Simulation summary

r2SCAN+rVV10 predicts that KGaGeS₄ (space group C2, no. 5) has a computed E_g of 2.28 eV.
HSE06 with spin-orbit coupling gives BiAsO4 (space group I41/a) an offset of the lowest direct bandgap above the fundamental bandgap (HSE06 hybrid functional with spin–orbit interaction) of 0.14 eV and a spin–orbit lowering of the HSE06 gap E_g of 0.56 eV.
Experiment gives Rb2MnF5 (P4/mmm) an ordered moment of 3.3 μB (for Mn, neutron powder diffraction). r2SCAN+U+rVV10 gives Rb₂MnF₅ (space group Cmc2₁, no. 36) (remark: the magnetic order is undecided) a largest site-resolved magnetic moment of 3.27 μ_B, a magnetic polarization J of 0.32 T and a ferromagnetic stabilization energy relative to the lowest competing magnetic order of 0.0 meV per magnetic atom.
DFT (r2SCAN) predicts that C15 ScIr₂ (space group Fd-3m, no. 227) has a bulk modulus B_0 of 236 GPa.
DFT (r2SCAN) gives LaFeNi₂ (space group C2/m, no. 12) a heat of formation of -0.09 eV per atom.
DFT (PBE) gives Ca₄LaSb₄ (space group P6₃22, no. 182) a net magnetic moment μ of 0.00 μB/atom.
In experiments on Tm3Cu4Ge4 (Immm), the volume is 17.05 Å³/atom (diffraction). DFT (PBE) predicts that Tm₃Cu₄Ge₄ (space group Immm, no. 71) has an average volume per atom of 17.3 Å^3/atom.
r2SCAN+rVV10 predicts that Mg3Sb2 (space group P-3m1) has a net magnetic moment μ of 0.00 μB/atom.
an independent-particle absorption spectrum (PBE, shifted to HSE06's gap) gives SmHoIn₂O₆ (space group Amm2, no. 38) (gap: HSE06, wavelength: 589, thickness: 500) (remark: 4f levels left out) a computed energy of the absorption threshold above the fundamental gap of 0.18 eV, a polarization-dependent absorption edge shift of 0.60 eV, an absorption coefficient at 589 nm of 0.00 per μm, a maximum theoretical power conversion efficiency (PCE) of a solar absorber layer 500 nm thick of 0.0 %, a 589 nm refractive index of 2.12 and a refractive-index anisotropy at 589 nm of 0.090.
r2SCAN+U predicts that Mg2Ni4PtO8 (space group I4/mmm) has a ρ_calc of 6.73 g/cc and an E_hull (compound itself excluded from the hull) of 12 meV per atom.
DFT (r2SCAN) predicts that KPO₃ (space group Pnma, no. 62) has an ion-clamped dielectric constant (r²SCAN) of 2.20.
DFT (PBE) gives Th₂MnAl₄ (space group Cmcm, no. 63) a ρ_calc of 6.78 g/cc, an E_hull (compound itself excluded from the hull) of 58 meV per atom, an E_coh of 4.64 eV per atom and a total DOS at the Fermi energy of 0.43 per eV per atom.
r2SCAN+U gives CoFe₅O₈ (space group F-43m, no. 216) a size of the bipolar splitting of 1.4 eV.
DFT (r2SCAN) gives GdBiO₃ (space group P3m1, no. 156) a net magnetic moment μ of 0.00 μB/atom.
DFT (r2SCAN) predicts that NaPd₈ (space group I4/mmm, no. 139) has a heat of formation of 0.00 eV per atom.
diffusion Monte Carlo on cohesion (with LDA's fixed nodes, against r2SCAN+rVV10) gives CH₃I (space group Pnma, no. 62) a DMC correction to the cohesive energy of 0.01 eV per atom.